We ran GGA-PBEsol on substitutional Ti on the Al site in ScAl2Ga3As6 (P31m) (site fraction 1/6) and found that its lattice constant a is 7.084 Å, its lattice constant c is 6.628 Å, its mean distance from the doped site to its 4 nearest neighbours is 2.467 Å and its change in volume per atom is 0.619 %.
We ran HSE06@PBE on the GeSiN2O(001) surface (P21) (slab thickness = 4.8 Å) and found that its calculated band gap is 3.9 eV.
Experiment gives CdGeAs2 (I-42d) a shear modulus of 29.5 GPa, a Young's modulus of 74 GPa, a C11 of 94.5 GPa (tetragonal, single crystal, 298 K), a C12 of 59.6 GPa (chalcopyrite, single crystal, 290 K, ultrasonic wave velocity), a C13 of 59.6 GPa (single crystal) and a C33 of 86.6 GPa (single crystal). When chalcopyrite CdGeAs2 (I-42d) is calculated with r²SCAN, the shear modulus (Hill average) is 30.85 GPa, the Young's modulus (Hill average) is 79.26 GPa, the elastic constant C11 is 92.37 GPa, the elastic constant C12 is 46.04 GPa, the elastic constant C13 is 48.69 GPa and the elastic constant C33 is 81.17 GPa.
When the fcc Co(111) surface (slab thickness = 8.0 Å) is calculated with GGA-PBEsol, the density of states within about 0.2 eV of the Fermi level is 0.750 states/eV per atom, the spin polarisation near the Fermi level is -60.84 % and the largest spin moment on one atom is 1.782 μB.
We ran DFT-LDA on substitutional Hg on the In site in hexagonal InN (site fraction 1/18) (remark: doubtful) and found that its net spin moment of the cell is 0.383 μB and its largest spin moment on one atom is 0.047 μB.
We ran GGA-PBE on the CoNiSi4(101) surface (P4/mmm) (slab thickness = 9.2 Å) (remark: doubtful: it includes the strain energy of another functional's geometry) and found that its surface energy is 1.3 J/m².
When the Cs4RbF5(010) surface (C2/m) (slab thickness = 4.3 Å) is calculated with GGA-PBE, the mean distance to the nearest neighbour is 2.713 Å, the distance between the film's outermost nuclei is 2.201 Å and the shortest distance between two atoms is 2.632 Å.
When substitutional Zr on the Ti site in TiNbCN (R3m) (site fraction 1/7) is calculated with SevenNet-0 (machine-learned potential), the substitution energy is 0.3 eV.
When the baddeleyite-type HfO2(001) surface (slab thickness = 7.9 Å) is calculated with GGA-PBE, the ionization potential is 7.2 eV.
We ran DFT-LDA on neutral Zn on the Sn site in normal spinel Zn2SnO4 (28-atom simulation cell) (remark: doubtful) and found that its net spin moment of the cell is 0.000 μB and its largest spin moment on one atom is 0.000 μB.
When the Ga3SbAs2(11-20) surface (P3m1) (slab thickness = 10.4 Å) is calculated with HSEsol, the electron affinity is 3.9 eV.
We ran mBJ on B2NP (P3m1) and found that its calculated band gap is 1.5 eV.
We ran PBE+D3(BJ) on substitutional P on the S site (next to 3 Ta) in TaWS2Se2 (P3m1) (12.5% P substitution) and found that its lattice constant a is 3.291 Å, its lattice constant c is 12.33 Å, its mean distance from the doped site to its 3 nearest neighbours is 2.442 Å and its change in volume per atom is 0.038 %.
We ran revPBE+D3(BJ) on a two-dimensional (2D) nanosheet of Ga2SeS (P63mc) (4-layer) (remark: doubtful) and found that its electron affinity is 4.6 eV.
We ran GGA-PBEsol on NbVN2 (P3m1) and found that its lowest optical phonon at the zone centre (negative if imaginary) is 116.1 cm⁻¹.
When SiGe3O8 (P-4m2) is calculated with GGA-PBE, the density is 2.559 g/cm³, the mean distance to the nearest neighbour is 1.682 Å, the lattice constant a is 5.550 Å, the lattice constant c is 7.877 Å, the mean distance from Si to its 4 nearest neighbours is 1.622 Å and the mean distance from Ge to its 4 nearest neighbours is 1.728 Å.
When RbWN2F (P4/mmm) is calculated with r²SCAN, the density of states within about 0.4 eV of the Fermi level is 0.322 states/eV per atom.
We ran GGA-PBEsol on TaNbTe4Se4 (P2) and found that its density is 7.197 g/cm³, its mean distance to the nearest neighbour is 2.700 Å, its lattice constant a is 6.204 Å, its lattice constant b is 6.229 Å, its lattice constant c is 6.568 Å and its β of the conventional cell is 90.03 °.
When the MgGeN2(11-20) surface (P3m1) (slab thickness = 8.0 Å) is calculated with GGA-PBEsol, the ionization potential is 4.9 eV.
We ran GGA-PBEsol on HfMoN2 (P-6m2) and found that its density of states within about 0.4 eV of the Fermi level is 0.277 states/eV per atom.
When the Sc2O3(10-11) surface (R-3c) (slab thickness = 4.4 Å) is calculated with GGA-PBE, the surface energy is 1.3 J/m².
When the CaMnZn2(100) surface (P4/nmm) (slab thickness = 6.1 Å) is calculated with MACE-MPA-0 (machine-learned potential), the surface energy is 0.6 J/m².
We ran PBE+rVV10L on substitutional S on the As site (6-fold site) in a sheet of As2Te3 (site fraction 1/12) (remark: doubtful) and found that its net spin moment of the cell is 0.365 μB and its largest spin moment on one atom is 0.053 μB.
When a two-dimensional (2D) nanosheet of Sn3GeS2Se6 is calculated with HSE, the calculated band gap is 1.2 eV.
We ran GGA-PBEsol on the CdZnSe2(11-20) surface (R3m) (slab thickness = 8.3 Å) and found that its electron affinity is 4.2 eV.
We ran DFT-LDA on ZrTe2 (P-3m1) and found that its density of states within about 0.2 eV of the Fermi level is 0.341 states/eV per atom and its mean Fermi velocity is 5.348 10⁵ m/s.
In the lab, NbSi2 (P6222) shows a work function of 4.19 eV (298 K). When the C40 NbSi2(0001) surface (slab thickness = 6.6 Å) is calculated with DFT-LDA, the work function is 4.3 eV.
When HfSi2 (Cmcm) is measured, the work function is 4.51 eV (298 K). We ran GGA-PBE on the (100) surface of HfSi2 (Fddd) (3.8 Å film) and found that its work function is 3.7 eV.
When a neutral Ge vacancy (site 1 of 6) in Sc5Ta5Ge6 (Pm) (32-atom cell) is calculated with r²SCAN, the mean outward shift of the defect site's first shell of neighbours is -0.004 Å and the largest shift of a host atom is 0.392 Å.
We ran mBJ on Li2MgSi (P-43m) and found that its calculated widest gap near the Fermi level is 0.464 eV and its calculated gap between filled and empty levels is 0.464 eV.
We ran r2SCAN+rVV10 on Cd substituting for Fe in CrFeO3 (R-3) (1 in 8) and found that its net spin moment of the cell is 12 μB and its largest spin moment on one atom is 3.778 μB.
We ran PBE+D3(BJ) on HfTiAs2Br2 (Pm) and found that its mean electron effective mass is 1.12 electron masses.